Calculations on InGaAl2N4 in I-4 with HSE06@PBE yield a theoretical smallest direct gap of 3.104 eV.
Calculations on the v(N)^0 defect in wurtzite GaN in P63mc (36-atom supercell) with PBEsol yield a mean outward shift of the defect site's first shell of neighbours of -0.060 Å and a largest shift of a host atom of 0.063 Å.
With PBEsol, we obtain for Hg substituting for Cd (site 3 of 3) in CdZnTe2 in P3m1 (1 in 12) a lattice constant a of 4.421 Å, a lattice constant c of 21.98 Å, a mean distance from the doped site to its 4 nearest neighbours of 2.789 Å and a change in volume per atom of 0.079 %.
Calculations on α-GeSe with LDA yield a volume of 21.4 Å³ per atom. When GeSe (Pnma) is measured, the volume is 22.91 Å³/atom (diffraction).